According to DFT (PBEsol), Hf1 N2 W1 in P-3m1 ((10-10) biaxial strain, ε∥ = +1%, ε⊥ = 0) has a computed bandgap energy of 0.00 eV.
At the HSE06@PBE level, CaH4As2O8 in P-1 shows a computed bandgap energy of 5.68 eV.
In the lab, O3 Ru1 Sr1 (Pnma) shows a band gap of 0 eV (a metal, no gap). According to rev-vdW-DF2, O3 Ru1 Sr1 in I4/mcm has a computed bandgap energy of 0.00 eV.
According to DFT (r2SCAN), BaGa2ZrO6 in P4/mmm has a computed bandgap energy of 1.92 eV.
At the DFT (r2SCAN) level, Cd1 Mg1 O3 Sn1 in P4mm (at a pressure of 6 GPa) shows a computed bandgap energy of 1.29 eV.
At the LDA (VWN) level, Mo1 Nb3 in Fm-3m shows a computed bandgap energy of 0.00 eV.
At the DFT (PBEsol) level, Zr3GeO8 in P-4m2 shows a computed bandgap energy of 1.09 eV.
At the DFT (PBE) level, Co3Pd in P-6m2 shows a computed bandgap energy of 0.00 eV.
Experimentally, GaAl2N3 (alloy, P63mc) has a band gap of 4.87 eV (film, optical transmittance and reflectance). At the HSE06@PBE level, GaAl2N3 in P-3m1 (+1.2% biaxial strain in the (0001) plane) shows a computed bandgap energy of 3.12 eV.
According to B3PW91, cubic CsSnI3 in Pm-3m (-1.6% biaxial strain in the (111) plane) has a computed bandgap energy of 1.06 eV.
At the DFT (PBEsol) level, As1 B1 C2 in Pmm2 (biaxial ε∥ = +1%, (100) plane) shows a computed bandgap energy of 0.00 eV.
According to DFT (PBEsol), Al1 Ga1 In1 P3 in P3m1 (ordering with P3m1 symmetry, 33% of pairs unlike) has a computed bandgap energy of 1.06 eV.
According to TPSS, an isolated sheet of In2 S4 Zn1 has a computed bandgap energy of 0.00 eV.
According to HSE06@PBE, an isolated sheet of Ag1 Bi1 Cl4 has a computed bandgap energy of 3.14 eV.
According to DFT (PBE), Lu1 O3 Sc1 in R-3c has a computed bandgap energy of 3.08 eV.
According to WC, Sb2 Ta3 V3 in Pmm2 has a computed bandgap energy of 0.00 eV.
According to PBE+D3(BJ), Al2 As1 Sb1 in R3m (biaxial ε∥ = -1.5%, (0001) plane) has a computed bandgap energy of 0.56 eV.
According to DFT (PBEsol), Ir2 Ni6 Si3 Ti1 in Pm has a computed bandgap energy of 0.00 eV.
According to DFT-LDA, N5 Sc4 Y1 in R-3m has a computed bandgap energy of 0.00 eV.
According to DFT (PBE), O8 Ti3 Zr1 in P2/m ((100) biaxial strain, ε∥ = +3%, ε⊥ = 0) has a computed bandgap energy of 1.77 eV.
Experimentally, MgTiO3 (geikielite, R-3) has a band gap of 3.7 eV. At the mBJ level, MgTiO3 in P4mm shows a computed bandgap energy of 4.23 eV.
At the DFT (PBE) level, L10 AuCu in P4/mmm (biaxial ε∥ = -2%, (001) plane) shows a computed bandgap energy of 0.00 eV.
At the DFT (PBE) level, MoSeTe in P63mc (+1% biaxial strain in the (0001) plane, other dimensions held) shows a computed bandgap energy of 0.55 eV.
At the hybrid DFT (HSE06) level, Co1 Mg1 O2 in Pmn21 (remark: not the ground state) shows a computed bandgap energy of 2.60 eV.